First-principles data

Mg2Pd [P6222, #180] | PBEsol | mean atomic volume 18.7 Å³/atom
HfTa2Nb2N5 [I4/mmm, #139], I4mm order with 0% unlike pairs | PBEsol | mean atomic volume 10.7 Å³/atom
Ba2NbZrO6 [P4/mmm, #123] | PBEsol | mean atomic volume 14.2 Å³/atom
Pb3Zr2Se7 [I4/mmm] | PBEsol | mean atomic volume 27.6 Å³/atom
Li2TaNbO6 [R3, #146], +3.6% uniaxial strain along [0001] | LDA | mean atomic volume 10.4 Å³/atom
Pb3Ge13 [P3m1, #156], at 4 GPa | PET-OMat-S (machine-learned potential) | mean atomic volume 25.4 Å³/atom
defect chalcopyrite cadmium thiogallate [I-4, #82] | PBEsol | mean atomic volume 22.1 Å³/atom; vs expt.: volume = 22.37 Å³/atom (diffraction)
In3P2As [I-4m2, #119], -0.8% biaxial strain in the (100) plane | PET-OMat-S (machine-learned potential) | mean atomic volume 27.2 Å³/atom
WMoS2Se2 [P-6m2, #187], -1% biaxial strain in the (0001) plane | GFN1-xTB (tight binding) | mean atomic volume 17.9 Å³/atom
RuIr5 [C2/m, #12], -1.2% uniaxial strain along [001] | MACE-MPA-0 (machine-learned potential) | mean atomic volume 14.2 Å³/atom
Ag3Al [Fm-3m, #225] | PBE | mean atomic volume 17.2 Å³/atom
titanium orthosilicate [R-3m, #166], at 4 GPa | SevenNet-l3i5 (machine-learned potential) | mean atomic volume 19.9 Å³/atom
Sn2Pt2S7Se [Cm, #8], -1.5% uniaxial strain along [100] | PBE+D3(BJ) | mean atomic volume 20.9 Å³/atom
CuSnO2 [P4mm, #99] | rev-vdW-DF2 | mean atomic volume 16.1 Å³/atom
WAsI [P-6m2, #187] | LDA | mean atomic volume 20.7 Å³/atom
Hg2STe [P-4m2], +1% biaxial strain in the (001) plane | PBE | mean atomic volume 32.0 Å³/atom